DFT results

Zn₃MgO₄ (P4̄3m, #215), -1.5% uniaxial strain along [001] by MN15 -> calculated minimum direct band gap 4.755 eV; vs experiment: Mg0.25Zn0.75O (alloy, wurtzite, P63mc): band gap 3.8 eV (film, 300 K, optical absorption)